How well do first-principles methods describe Er2Si4CN6 (P21/c)?

Bulk modulus
- calculated, r²SCAN: 182 GPa
- measured: 163 GPa (nitridocarbidosilicate, powder, high-pressure experiment)